{"formula": "BN", "case": "Si substituting for B (Si_B) in a sheet, 1-in-16 replacement", "xc": "DFT (LDA)", "computed largest energy gap near the Fermi level [eV]": 1.777, "computed highest occupied to lowest unoccupied eigenvalue gap [eV]": 1.122}
{"formula": "ordered Hf₀.₇₅Zr₀.₂₅S₁.₇₅Se₀.₂₅", "sg": "#1", "case": "Nb substituting for Hf (Nb_Hf) (site 2 of 3), 1-in-6 replacement", "xc": "DFT-HSE06", "computed largest energy gap near the Fermi level [eV]": 0.312, "computed highest occupied to lowest unoccupied eigenvalue gap [eV]": 0.000}
{"formula": "BiSeI", "sg": "#62", "case": "Te substituting for I (Te_I), 1-in-8 replacement", "xc": "r²SCAN+rVV10", "computed largest energy gap near the Fermi level [eV]": 0.903, "computed highest occupied to lowest unoccupied eigenvalue gap [eV]": 0.504, "measured": "undoped BiSeI (Pnma): band gap = 1.29 eV (powder, diffuse reflectance)"}
{"formula": "ordered Sn₀.₇₅Ge₀.₂₅O₂", "sg": "#65", "case": "neutral O vacancy (V_O) (site 2 of 3), 24-atom supercell", "xc": "PBE0@PBE", "computed largest energy gap near the Fermi level [eV]": 2.814, "computed highest occupied to lowest unoccupied eigenvalue gap [eV]": 2.814}